Simulation summary

r²SCAN predicts that NaBi₂InO₆ in R3, #146 has an incompressibility of 106 GPa.
r²SCAN gives GdIr₄B₄ in P4₂/n, #86 an incompressibility of 249 GPa.
r²SCAN+rVV10 predicts that CaHgOCl₂ in C2/m, #12 has an incompressibility of 32 GPa.
r²SCAN+rVV10 gives K₃BaBiTe in P-6m2, #187 an incompressibility of 20 GPa.
r²SCAN gives wurtzite LiCl an incompressibility of 26 GPa. In the lab, LiCl (rocksalt, Fm-3m) shows a bulk modulus of 29.8 GPa (298 K, isothermal, from compiled compressibilities).
r²SCAN+rVV10 predicts that Ba₂NHI₂ in P2₁/c, #14 has an incompressibility of 25 GPa.
r²SCAN predicts that Li₄AgF₅ in C2/m, #12 has an incompressibility of 58 GPa.
r²SCAN+rVV10 predicts that ordered NaIn₀.₅Ga₀.₅S₂ in I-4, #82 has an incompressibility of 34 GPa.
r²SCAN predicts that Li4P2O7 in P-1 has an incompressibility of 58 GPa.
r²SCAN+rVV10 gives sinoite (Si₂ON₂) an incompressibility of 126 GPa.
r²SCAN+rVV10 gives KAu(SH)₂ in C2, #5 an incompressibility of 15 GPa.
r²SCAN gives TaVO₅ in P4/n, #85 an incompressibility of 53 GPa.
r²SCAN+rVV10 gives PrPO4 in I41/a (no spin) an incompressibility of 163 GPa.
r²SCAN predicts that Na₂CdSn in P6₃/mmc, #194 has an incompressibility of 27 GPa.
r²SCAN+rVV10 predicts that Cs2NaSbS4 in C2 has an incompressibility of 14 GPa.
r²SCAN predicts that RbSbO₃ in Fd-3m, #227 has an incompressibility of 130 GPa.
GGA-PBEsol gives Pr₃Ga₅O₁₂ in Ia-3d, #230 an incompressibility of 162 GPa.
r²SCAN gives PtAs2 in Pa-3 an incompressibility of 153 GPa. As measured, it has a bulk modulus of 220 GPa (high-pressure equation of state).
r²SCAN predicts that inverse perovskite LiBaF₃ has an incompressibility of 80 GPa. In experiments on LiBaF3 (Pm-3m), the bulk modulus is 75.9 GPa (powder, equation of state from high-pressure diffraction).
r²SCAN+rVV10 predicts that CaPoF₆ in R-3, #148 has an incompressibility of 18 GPa.
r²SCAN+rVV10 gives PbF₄ in R-3c, #167 an incompressibility of 23 GPa.
r²SCAN predicts that ordered K₀.₅Na₀.₅HgBi in P-4m2, #115 has an incompressibility of 32 GPa.
r²SCAN predicts that RhCuBe₂ in Fm-3m, #225 has an incompressibility of 192 GPa.
r²SCAN gives inverse spinel Zn₂SnO₄ in Imma, #74 an incompressibility of 164 GPa. In experiments on Zn2SnO4 (inverse cubic spinel, Fd-3m), the bulk modulus is 150 GPa (300 K, high-pressure synchrotron powder XRD).
r²SCAN gives YPd₂Sn in Fm-3m, #225 an incompressibility of 118 GPa.
r²SCAN+rVV10 predicts that Ba2ZnN2 in I4/mmm has an incompressibility of 62 GPa.
r²SCAN predicts that Ca₂AcHF₆ in Imm2, #44 has an incompressibility of 94 GPa.